powellite (calcium molybdenum oxide) by HSE06 => computed least direct gap 4.87 eV; vs measured: band gap 4.76 eV (single crystal, optical absorption edge)
AgAuZn2 [Fm-3m], (111) surface plane by r2SCAN => surface energy 1.04 J/m2
CuGaCr4Te8 [F-43m] by r2SCAN => density 6.17 g/cm³, energy above competing phases -2 meV/atom, cohesive energy 3.20 eV/atom, states at Fermi level 0.08 per eV per atom
Cu2Ga2Te3S [C2] by perturbation theory (r²SCAN) => electronic permittivity, as AMSET was given it 10.7